Calculated properties

compound  symmetry  system  method  theoretical smallest direct gap [eV]  expt.
PbGe2Se3  P-3m1, #164  -  r²SCAN  0.164  -
cubic NaTaO3  Pm-3m  -  GGA-PBE  3.127  NaTaO3 (perovskite, Pnma): band gap 4.0 eV (approximate)
Pb2ZrTiO6  P4mm  -  revPBE  2.009  -
YAlGa2N4  I-4, #82  -1.6% uniaxial strain along [001]  GGA-PBEsol  2.490  -
BaFCl  F-43m, #216  at 4 GPa  r²SCAN  7.074  -
antipolar orthorhombic zirconia  -  on the lattice of TiO2  HSEsol  4.964  unstrained ZrO2 (monoclinic, P21/c): smallest direct gap 5.3 eV (electron energy loss spectroscopy)
BaClI  F-43m, #216  on the lattice of SrClI  GW (G₀W₀@PBE)  6.379  -
AlB3N4  Pm, #6  -2% uniaxial strain along [100]  rev-vdW-DF2  3.675  -
gallium borate (GaBO3)  R-3c, #167  on the lattice of AlBO3  GW (G₀W₀@PBE)  7.799  -
Al4PAs2Sb  Amm2, #38  -  GGA-PBE  0.679  -
Y2TaNbO8  C2, #5  -2.25% biaxial strain in the (100) plane  HSE06@PBE  5.787  -
Pb2BiTaO6  Amm2, #38  -2.25% biaxial strain in the (001) plane, other dimensions held  HSE06@PBE  2.462  -